Simulation summary

Compound; Symmetry; Case; Method; Remark; Result; experiment
InGaP2; P3m1; (11-20) surface, 6.0 Å film; PBEsol+D3; -; ionization energy 5.57 eV; -
HfMoO5; Cm; (010) surface, 5.7 Å film; r²SCAN; -; ionization energy 7.10 eV; -
hexagonal FeSe; P6_3/mmc; (11-20) slab, 3.8-Å-thick slab; LDA; -; "density of states within about 0.4 eV of the Fermi level 1.603 states/eV per atom; spin polarisation near the Fermi level -33.21 %; largest spin moment on one atom 3.265 μB"; -
orthorhombic Nb3N5; Cmcm; (001) slab, 5.2-Å-thick slab; PW91; -; electron affinity 4.82 eV; -
Ti3MoN2; Imm2; -; PBEsol; -; volume 12.2 Å³/atom; -
monoclinic HfSnO4; P2_1/c; (010) slab, 7.2-Å-thick slab; PBEsol; -; ionization energy 7.74 eV; -
tetragonal Ti5Te4; I4/m; -; PBE; -; density of states within about 0.2 eV of the Fermi level 0.776 states/eV per atom; -
monoclinic Sn4Ge2PbSi; Pm; -; LDA; doubtful: it includes the strain energy of another functional's geometry; energy of mixing from Sn2GeSi and Sn2GePb in the P3m1 structure -5.072 meV/atom; -
orthorhombic SnGeS2; Pmc2_1; nanosheet, 1 monolayer; rev-vdW-DF2; doubtful; electron affinity 3.29 eV; -
orthorhombic Mg6SiSn2; Immm; -; PET-OMat-S (machine-learned potential); -; "shear modulus (Hill average) 30.11 GPa; Young's modulus (Hill average) 73.73 GPa; highest zone-centre vibration of the computed cell 280.5 cm⁻¹; Poisson's ratio (Hill average) 0.225; longitudinal speed of sound in a polycrystal 5.243 km/s; transverse speed of sound in a polycrystal 3.125 km/s"; -
hexagonal close-packed Re; -; (11-20) slab, 6.9-Å-thick slab; PBE; -; work function 4.64 eV; work function = 5.08 eV (single crystal, (11-20) face, clean surface, field emission)
orthorhombic CrGaS2Br2; Pmm2; nanosheet, 2L; r²SCAN; doubtful; ionization energy 6.42 eV; -
rhombohedral MgZnTe2; R3m; (11-20) slab, 6.6-Å-thick slab; r²SCAN; -; computed band gap 2.30 eV; -
orthorhombic InGa2Al2P5; Imm2; -; PET-OMAD-S (machine-learned potential); -; volume 21.2 Å³/atom; -
claudetite (As2O3); -; nanosheet, 1 monolayer; HSE06@PBE; -; electron affinity 1.47 eV; -
HfVO4; P21; -; PBEsol; -; volume 10.1 Å³/atom; -
orthorhombic tridymite (SiO2); C222_1; -; PBE; -; "lattice constant a 5.033 Å; lattice constant b 8.904 Å; lattice constant c 8.413 Å; density 2.117 g/cm³; mean distance to the nearest neighbour 1.631 Å; shortest distance between two atoms 1.625 Å"; a = 5.034, b = 8.755, c = 8.212 Å (diffraction, on the paper's own axes), density = 2.26 g/cm³ (α-tridymite, natural mineral)
TaW2; Fmmm; -; PBE; -; energy of formation -0.06 eV/atom; -
tetragonal RhCuAl4; I422; nickel-for-rhodium substitution, 1 of 4 replaced; PBEsol; -; "lattice constant a 5.970 Å; lattice constant c 4.923 Å; mean distance from the doped site to its 10 nearest neighbours 2.495 Å; change in volume per atom -1.711 %"; -
hexagonal Mn2BiAs; P-6m2; (11-20) slab, 5.7-Å-thick slab; WC; -; "density of states within about 0.2 eV of the Fermi level 0.621 states/eV per atom; spin polarisation near the Fermi level -3.88 %; largest spin moment on one atom 3.566 μB"; -
w-BN; P6_3mc; (11-20) slab, 7.6-Å-thick slab; PBE; -; computed band gap 3.99 eV; bulk BN (hexagonal, P63/mmc): band gap = 5.95 eV (single crystal, direct, estimated from experiment)
cubic K3SbS4; I-43m; (001) slab, 15.3-Å-thick slab; PBEsol; -; ionization energy 5.81 eV; -
orthorhombic SnSi2O6; C222; -; PBEsol; -; volume 16.2 Å³/atom; -
diamond cubic Si; Fd-3m; (001) slab, hydrogen-terminated film, 10.9 Å thick; HSE06@PBE; -; ionization energy 5.35 eV; -
orthorhombic BaZrO3; Cmmm; neutral zirconium vacancy, +0.8% biaxial strain in the (110) plane, 30-atom supercell; PBEsol; -; "net spin moment of the cell 4 μB; largest spin moment on one atom 0.434 μB"; -
ilmenite-type LiAsO3; -; neutral arsenic vacancy, 40-atom supercell, elemental reference states; PBEsol; doubtful: it includes the strain energy of another functional's geometry; defect formation energy 11.81 eV; -
tetragonal TaNbSe8; P422; (100) slab, 17.7-Å-thick slab; PBEsol; -; work function 5.32 eV; -
monoclinic SnSi4C5; Cm; neutral interstitial copper atom, 30-atom supercell, elemental reference states; PBE; doubtful: it includes the strain energy of another functional's geometry; defect formation energy 5.33 eV; -
trigonal Sc2InGaO6; P-3m1; (10-10) slab, 8.7-Å-thick slab; rSCAN; -; computed band gap 2.52 eV; -
monoclinic AgCu7O4; P2/m; neutral interstitial copper, 24 atoms per supercell; PBEsol; -; largest shift of a host atom 1.134 Å; -
FePd2Pt; Fmmm; -; PBE; -; energy of formation -0.13 eV/atom; -
orthorhombic InGaPAs; Pmm2; neutral antisite phosphorus on the arsenic sublattice, 32 atoms per supercell; PBE; -; "computed widest gap near the Fermi level 0.317 eV; computed gap between filled and empty levels 0.317 eV"; -